DFT results

Within DFT-HSE06, the (11-20) surface of Sc2AuGa3 (space group P3m1) (8.6 Å film) is found to have a theoretical electronic band gap of 0.0 eV. A neutral Y-on-Ta antisite in Y2Ta2C3 (space group P-1) (35-atom cell, from the pure elements) was studied in r2SCAN+SOC (remark: doubtful: it includes the strain energy of another functional's geometry), where its E_form equals 1.1 eV. A two-dimensional (2D) nanosheet of WMo2S6 (space group Cm, no. 8) (1 layer) was studied in DFT (LDA), where its electron affinity (EA) equals 4.5 eV. Within DFT-PBEsol, W-site vanadium (site 2 of 2) in CuBiW2O8 (space group P1, no. 1) (1 in 8) is found to have a total spin magnetic moment of the cell of 1 μ_B and a maximum spin magnetic moment on a single atom of 0.197 μ_B. The (010) surface plane of ordered Sn0.25Ge0.75 (space group Imm2, no. 44) (13.7 Å film, hydrogen-capped) was studied in DFT (LDA), where its density of electronic states g(E) within roughly 0.2 eV on either side of the Fermi level equals 0.023 states/eV per atom and its γ (relative to bulk and molecular H2) equals 0.172 J m-2. Within r2SCAN+rVV10, Cr2CoB2 (space group P4/mbm, no. 127) (remark: doubtful: it includes the strain energy of another functional's geometry) is found to have an E_form of -0.3 eV/atom. A neutral In-on-As antisite (In_As) (site 2 of 2) in In6P2As3Sb (space group P-4m2, no. 115) (24-atom cell) was studied in DFT (LDA) (remark: doubtful), where its total spin magnetic moment of the cell equals 0.000 μ_B. TiVWMn (space group F-43m) was studied in AM05, where its density of electronic states g(E) within roughly 0.4 eV on either side of the Fermi level equals 1.115 states/eV per atom. The (010) surface plane of TbSeO3Cl (space group Pnma, no. 62) (3.5 Å film) was studied in DFT-PBEsol, where its nearest-neighbor distance averaged over all atoms equals 1.969 angstrom, its film thickness (nucleus to nucleus) equals 2.566 angstrom and its shortest nearest-neighbor distance equals 1.712 angstrom. Within WC, Ba2LaAu (space group P4mm, no. 99) (remark: doubtful: it includes the strain energy of another functional's geometry) is found to have an E_form of -0.2 eV/atom. Within DFT-PBEsol, Zr-site W (W_Zr) in Zr2VFe3 (space group R-3m, no. 166) (1 in 8) is found to have a density of electronic states g(E) within roughly 0.4 eV on either side of the Fermi level of 1.100 states/eV per atom, a spin polarisation near the Fermi level of -16.20 %, a total spin magnetic moment of the cell of 7.024 μ_B and a maximum spin magnetic moment on a single atom of 0.947 μ_B. Within r2SCAN+D3(BJ), a neutral Mg-on-Al antisite in Mg4Pt5Al (space group P4/mmm) (40-atom cell, from the pure elements) is found to have an E_form of 0.3 eV. Within DFT-r2SCAN, Bi-site Sb (Sb_Bi) in alpha-LiBi (1 in 16) is found to have an energy of substitution of -0.1 eV. Within HSE06+D3(BJ), a neutral interstitial O atom (O_i) in Au (space group R-3m, no. 166) (27-atom cell) (remark: doubtful) is found to have a density of electronic states g(E) within roughly 0.4 eV on either side of the Fermi level of 0.193 states/eV per atom. TaSn3Se8 (space group P-3m1, no. 164) was studied in vdW-DF-C09, where its density of electronic states g(E) within roughly 0.4 eV on either side of the Fermi level equals 0.214 states/eV per atom. Si10C9Br (space group Cm) (far pair) was studied in DFT-r2SCAN (remark: doubtful: the reference from which the result counts may be unsound), where its E(pair) − E(isolated defects) equals -0.321 eV. Within DFT-r2SCAN, the (100) surface plane of YMn2PN (space group Cmcm, no. 63) (3.6 Å film) is found to have a WF of 3.8 eV. Sr substituting for Rb in RbMgH2F (space group P4/mmm) (1 in 8) was studied in DFT-HSE06, where its theoretical largest gap near EF equals 3.635 eV and its theoretical occupied-unoccupied gap equals 0.000 eV. Within r2SCAN+SOC, a neutral N-site vacancy (V_N) (6-fold site) in Mg3TiTa3N8 (space group R-3m, no. 166) (30-atom cell, from the pure elements) is found to have an E_form of 3.9 eV. Within r2SCAN+rVV10, P substituting for Te (site 3 of 3) in ZrMoSeTe3 (space group P3m1) (1 in 12) is found to have an energy of substitution of 1.1 eV. Within DFT-r2SCAN, a neutral H interstitial in La3CuN3 (space group P4/mmm) (28-atom cell) is found to have a density of electronic states g(E) within roughly 0.4 eV on either side of the Fermi level of 0.189 states/eV per atom. Within DD-r2SCANH, chalcopyrite CuBS2 is found to have a theoretical largest gap near EF of 2.816 eV and a theoretical occupied-unoccupied gap of 2.816 eV. Experimentally, CuBS2 (I-42d) has a band gap of 3.61 eV (powder, UV-Vis diffuse reflectance). Within r2SCAN-L, RuInSn (space group P4/mbm) is found to have a density of electronic states g(E) within roughly 0.4 eV on either side of the Fermi level of 0.566 states/eV per atom. The (0001) surface plane of hexagonal Gd2O3 (5.8 Å film) was studied in DFT-PBEsol, where its theoretical electronic band gap equals 2.9 eV. Experiment gives bulk Gd2O3 (bixbyite, Ia-3) a band gap of 5.3 eV. Within DFT-r2SCAN, UCoP2 (space group P4/nmm, no. 129) is found to have a total magnetic moment per atom of 0.7 μ_B/atom. Sn3GeCSi7 (space group Cm, no. 8) was studied in DFT-PBEsol (remark: doubtful: the cell and its end members may not have kept one structure), where its excess enthalpy over a mechanical mixture of Cm Sn3Ge2Si7 and Cm Sn3C2Si7 equals 68.13 meV/atom. Within N12, a two-dimensional (2D) nanosheet of ordered ScOCl0.5Br0.5 (space group Pmm2, no. 25) (1 layer) is found to have a theoretical electronic band gap of 3.1 eV. As-site Si (Si_As) (3-fold site) in Ba2PtAs2 (space group C2/m, no. 12) (1 in 12) was studied in DFT-r2SCAN, where its density of electronic states g(E) within roughly 0.4 eV on either side of the Fermi level equals 0.380 states/eV per atom. S-site Si (Si_S) (site 3 of 3) in enargite-type Cu3SbS4 (1 in 16) was studied in DFT-r2SCAN, where its unit-cell edge length a equals 7.556 angstrom, its lattice parameter b equals 6.490 angstrom, its c-axis length equals 6.354 angstrom, its average bond length at the dopant site (4 nearest neighbors) equals 2.400 angstrom and its per-atom volume change ΔV/V0 equals 0.578 %. The (100) surface plane of BaCu2P2 (space group P4/nmm, no. 129) (4.2 Å film) was studied in DFT-HSE06 (remark: doubtful: it includes the strain energy of another functional's geometry), where its surface energy equals 0.7 J m-2. Within DFT-HSE06, NiGeO3 (space group R-3, no. 148) is found to have a theoretical electronic band gap of 4.7 eV. The (110) surface plane of ordered Rb0.8K0.2I (space group I4/mmm, no. 139) (14.5 Å film) was studied in DFT-HSE06, where its theoretical electronic band gap equals 4.8 eV.